HSEsol gives GeTiO₃ in P4mm, #99 (at 8 GPa) a calculated lowest direct bandgap of 3.719 eV and a harmonic average of the effective mass of holes over crystal directions of 0.531 m_0. evGW0@PBEsol gives Cu3As in Pm-3m a calculated lowest direct bandgap of 1.277 eV. GLLB-SC predicts that monoclinic Ba₂BiTaO₆ (+3% biaxial strain in the (010) plane, other dimensions held) (remark: doubtful) has a harmonic average of the effective mass of holes over crystal directions of 0.483 m_0. B1WC predicts that LiSb₃O₄F₂ in Amm2, #38 has a calculated energy gap of 3.57 eV. DFT-PBEsol predicts that Cr₅B₃ in I4/mcm, #140 (+3.38% shear strain between [001] and [100]) has an electronic density of states near the Fermi level (within about 0.4 eV) of 0.796 states/eV per atom, a ΔE vs. the undeformed cell of 7.190 meV/atom and a tangential stress of 7.574 GPa. DFT-r2SCAN predicts that W₄Ru₂CoCu in Amm2, #38 (-1% uniaxial strain along [001]) has a longest Ru–X distance (X = first-shell neighbor) of 2.757 Å and a mean ε_trans of 0.313 %. DFT-r2SCAN predicts that MgCu₂TiTe₄ in Amm2, #38 has a ΔE relative to the I-42m configuration of 51.80 meV/atom. DFT-HSE06 predicts that K₂Mg₂SbBi in P4mm, #99 has a volume of 32.9 Å³/atom. EAM (force field) gives MgPd4Ag4 in I4/mmm (+1.5% biaxial strain in the (110) plane) a volume of 16.6 Å³/atom. optB86b-vdW gives SrScAg₂Ga₂ in P-3m1, #164 a volume of 21.8 Å³/atom. HSE12 gives CsTiI₃ in P6₃/mmc, #194 a magnetic moment of 0.40 μ_B/atom. PBEsol+D3 predicts that MgZnO2 in Cm (-0.8% biaxial strain in the (001) plane) (remark: doubtful) has a harmonic average of the effective mass of holes over crystal directions of 0.881 m_0. PET-MAD-S 1.6 (machine-learned potential) gives VHfCN in R3m, #160 (remark: without LO-TO splitting) a highest-frequency Γ mode without LO–TO splitting of 704 cm^-1. DFT-PBEsol gives Ni3In in P63/mmc (spins alternating (0001) planes) a D_calc of 9.661 g/cm3 and a mean NN distance of 2.513 Å. MS2 gives VCu₃ in Pmmn, #59 (remark: doubtful: it includes the strain energy of another functional's geometry) a formation energy from the elements of 0.13 eV per atom. DFT-PBEsol gives HfZr₂In in P4/mmm, #123 an elastic stiffness c33 of 156.4 GPa, an elastic stiffness c44 of 82.35 GPa, a polycrystalline Poisson's ratio ν (Hill average) of 0.275, an isotropic aggregate V_P of 4.458 km s⁻¹, a polycrystalline transverse sound velocity of 2.485 km s⁻¹ and an elastic-constant Debye temperature T_D of 297.4 K. r2SCAN+D3(BJ) gives VZrS2Se2 in C2/m a D_calc of 4.612 g/cm3, a mean NN distance of 2.480 Å, a lattice parameter a of 13.32 Å, a cell parameter along the b axis of 3.536 Å, a unit-cell edge length c of 6.121 Å and a conventional unit-cell parameter β of 114.5 deg. DFT-PBEsol predicts that CrV₂CN₂ in I4/mmm, #139 (on the lattice of CrNb2CN2) has an electronic density of states near the Fermi level (within about 0.2 eV) of 0.647 states/eV per atom, a near-E_F spin polarization of 3.39 % and a highest spin moment of any atom of 1.848 μB. DFT (LDA) predicts that HfTa2Si2 in P4/mbm has a calculated energy gap of 0.00 eV. MS-B86bl gives ordered Ga₂.₅Al₀.₅NAs₂ in Cm, #8 (-3% uniaxial strain along [001]) (remark: doubtful: the average over energy may be far from the value at the Fermi level itself, and can even change the other way) an electronic density of states near the Fermi level (within about 0.4 eV) of 0.033 states/eV per atom. vdW-DF-C09 gives Co₃Sn₄ in C2/m, #12 (spins ferromagnetic) an electronic density of states near the Fermi level (within about 0.4 eV) of 0.976 states/eV per atom, a near-E_F spin polarization of -18.41 % and a highest spin moment of any atom of 0.370 μB. DFT-r2SCAN predicts that MgZn₂ in C2/c, #15 (+0.5% biaxial strain in the (001) plane) has a volume of 16.4 Å³/atom. In experiments on unstrained MgZn2 (P63/mmc), the volume is 16.23 Å³/atom (diffraction). PET-OMAD-S+D3(BJ) (machine-learned potential) predicts that C5H4N2O2 in P21/m (at 1 GPa) (remark: without LO-TO splitting) has a highest-frequency Γ mode without LO–TO splitting of 3170 cm^-1. DFT-PBEsol gives TiSiGe in P2/c, #13 (-4.5% biaxial strain in the (010) plane) a volume of 13.5 Å³/atom. BLYP predicts that RuPt in Pmma, #51 has an electronic density of states near the Fermi level (within about 0.2 eV) of 1.612 states/eV per atom and an average Fermi velocity of 2.926 10⁵ m/s. rev-vdW-DF2 gives VTiNbS₆ in Cm, #8 (-2.25% uniaxial strain along [010]) a volume of 18.1 Å³/atom. r2SCAN+rVV10 predicts that C₆H₁₆I₂N₂Pd in C2/c, #15 (at 1 GPa) has an effective mass of electrons of 1.06 m_0. DFT-r2SCAN predicts that SrPbW2O8 in I-4 has a harmonic average of the effective mass of holes over crystal directions of 2.227 m_0. vdW-DF-C09 gives Ni₃CdAl₂ in P4/mmm, #123 a calculated energy gap of 0.00 eV. rSCAN predicts that AcAgTeO₆ in P312, #149 (remark: doubtful: it includes the strain energy of another functional's geometry) has a formation energy from the elements of -1.63 eV per atom. HSE06+D3 gives ordered Ga₀.₆₂₅Al₀.₃₇₅Se₀.₈₇₅S₀.₁₂₅ in P3m1, #156 (at 0.5 GPa) a lattice parameter a of 3.718 Å, a unit-cell edge length c of 32.33 Å, a D_calc of 4.353 g/cm3, a mean NN distance of 2.431 Å, a minimum distance from Se to its nearest neighbors of 2.430 Å and a longest Se–X distance (X = first-shell neighbor) of 2.448 Å. MACE-MPA-0 (machine-learned potential) predicts that W4NiGaS8 in F-43m has a G_VRH of 62.81 GPa, an E_VRH of 165.7 GPa, an elastic stiffness c11 of 230.5 GPa, an elastic stiffness c12 of 113.5 GPa, an elastic stiffness c44 of 65.86 GPa and a polycrystalline Poisson's ratio ν (Hill average) of 0.319.